| Compound | Space group | Method | Result | lab value |
|---|---|---|---|---|
| CrYO3 | R3c | r2SCAN+U | largest local moment 2.37 μB; saturation magnetization 0.00 T; min(E_non-FM) − EFM -31 meV per magnetic atom | CrYO3 (Pnma): ordered moment = 2.45 μB (for Cr, at 12 K, by neutron diffraction, on a powder) |
| Ti2CAs | P63/mmc | r2SCAN | mass per unit volume 5.72 g/cm^3; energy relative to the most stable decomposition products 10 meV/atom; atomization energy per atom 5.97 eV per atom; electronic density of states at the Fermi level N(EF) 0.64 per eV per atom | - |